Calculations on SnSr<sub>2</sub>Cl<sub>8</sub> (C2/m, monoclinic) with DD-r2SCANH yield a calculated E<sub>gap</sub> of 4.86 eV.
Calculations on TlMoOCl<sub>4</sub> (C2, monoclinic) (uniaxial [001] strain of +3%) with r2SCAN50 yield a calculated E<sub>gap</sub> of 4.52 eV.
With hybrid DFT (HSE06), we obtain for NiAs-type AlP (-1.5% equibiaxial strain in (11-20)) a calculated E<sub>gap</sub> of 0.00 eV. Measurements on unstrained AlP (F-43m) find a band gap of 2.45 eV (300 K, indirect).
Calculations on MgGeO3 (R3) (-1.2% biaxial strain in the (0001) plane) with DFT-PBEsol yield a calculated E<sub>gap</sub> of 2.81 eV. In the lab, unstrained MgGeO3 (Pbca) shows an optical gap of 5.68 eV (polycrystal, 295 K, diffuse reflectance).
With DD-PBE0, we obtain for Se<sub>2</sub>S (P2<sub>1</sub>, monoclinic) (-1.2% equibiaxial strain in (001)) a calculated E<sub>gap</sub> of 2.54 eV.
With DFT (LDA), we obtain for InMoMg<sub>2</sub>O<sub>6</sub> (R3, rhombohedral) (+2% biaxial strain parallel to (0001), zero out-of-plane strain) a calculated E<sub>gap</sub> of 0.00 eV.
Calculations on Ga4Te2SeS (Pm) (+2% uniaxial strain along [010]) with HSE06+D3 (remark: doubtful: the cells may differ in a second way, such as a distortion that only some of them made, so their differences needn't come from the stated change) yield a calculated E<sub>gap</sub> of 1.04 eV.
Calculations on InCsI3 (R-3, No. 148) (biaxially strained by -0.75% in the (0001) plane) with hybrid DFT (HSE06) yield a calculated E<sub>gap</sub> of 0.00 eV.
Calculations on Ta<sub>2</sub>HfSe<sub>4</sub> (C2/m, monoclinic) with hybrid DFT (HSE06) yield a calculated E<sub>gap</sub> of 0.00 eV.
Calculations on ZnGeAs2 (Fdd2) with r2SCAN+D3(BJ) yield a calculated E<sub>gap</sub> of 0.61 eV. Measurements on ZnGeAs2 (I-42d) find a band gap of 1.15 eV.
With hybrid DFT (HSE06), we obtain for TcUC<sub>2</sub> (Pnma, orthorhombic) (shear strain of +1.5% between the [001] and [100] directions) a calculated E<sub>gap</sub> of 0.00 eV.
With hybrid DFT (HSE06), we obtain for Ta<sub>3</sub>O<sub>8</sub> (Pmma, orthorhombic) a calculated E<sub>gap</sub> of 0.00 eV.